Simulation summary

Q: What does WC give for ZnY3N [Pmmm] (remark: doubtful: it includes the strain energy of another functional's geometry)?
A: The enthalpy of formation is -0.79 eV per atom.

Task: estimate the PET-OMat-S (machine-learned potential) result for Mn2GaSi [P4/mmm].
Answer: enthalpy of formation -0.24 eV per atom

In the lab, HfSiO4 (I41/amd) shows a formation enthalpy of -2050 kJ/mol, or -3.542 eV/atom (powder, 298 K, drop solution calorimetry).
Task: estimate the r²SCAN result for hafnium orthosilicate (HfSiO4) [I-4m2].
Answer: enthalpy of formation -3.12 eV per atom

Q: What does HSE give for Zr2AuAg [P4mm] (remark: doubtful: it includes the strain energy of another functional's geometry)?
A: The enthalpy of formation is -0.36 eV per atom.

Q: What does r²SCAN give for Ba2ZrPdO6 [Fm-3m]?
A: The enthalpy of formation is -2.62 eV per atom.

Task: estimate the MACE-MPA-0 (machine-learned potential) result for La2NiGa [P4/mmm].
Answer: enthalpy of formation -0.39 eV per atom

Q: What does SevenNet-0 (machine-learned potential) give for Au2Sn [I4/mcm]?
A: The enthalpy of formation is -0.12 eV per atom.

Task: estimate the PET-MAD-S 1.6 (machine-learned potential) result for LaAlGe2 [P-3m1].
Answer: enthalpy of formation -0.63 eV per atom